Computed values

compound & space group & case & expt. & method & remark & result \\
\hline
SnSr2O4 & P4_2/ncm & - & SnSr2O4 (Cmce): optical gap 4.6 eV (roughly, at an unstated temperature, by optical absorption) & HSE06 & - & computed Eg (direct) 4.525 eV \\
ordered In0.5Ga0.5BAs2 & Cm & at 10 GPa & - & r2SCAN & - & computed Eg (direct) 0.500 eV \\
ordered W0.25Mo0.75Se2 & P-6m2 & under biaxial strain of -1% in the (0001) plane & - & GFN1-xTB (tight binding) & doubtful: it relaxed to a cell whose proportions differ from the given one's by over 8% & computed Eg (direct) 1.242 eV \\
Y2STeH2 & P-3m1 & at the lattice parameters of La2STeH2 & - & r2SCAN & - & computed Eg (direct) 2.123 eV \\
ordered In0.5Ga0.5P0.25Sb0.75 & P3m1 & under biaxial strain of -1.6% in the (0001) plane & - & r2SCANh & doubtful & computed Eg (direct) 0.224 eV \\
SnS2 & R-3m & +2.4% strain along the [1-100] axis, no transverse cell relaxation & unstrained SnS2 (CdI2 type, P-3m1): smallest direct gap 2.88 eV (single crystal, forbidden direct transitions, optical absorption) & B1WC & - & computed Eg (direct) 2.358 eV \\
ordered In0.625Al0.125Ga0.25P0.125As0.875 & Pm & - & - & evGW@r2SCAN & - & computed Eg (direct) 0.803 eV \\
SnSc6Te10 & R-3m & -1.5% biaxial strain in the (0001) plane & - & HSE06+D3 & - & computed Eg (direct) 1.391 eV; strain energy per atom 3.784 meV atom⁻¹; mean in-plane stress σ∥ (positive = tensile) -1.308 GPa \\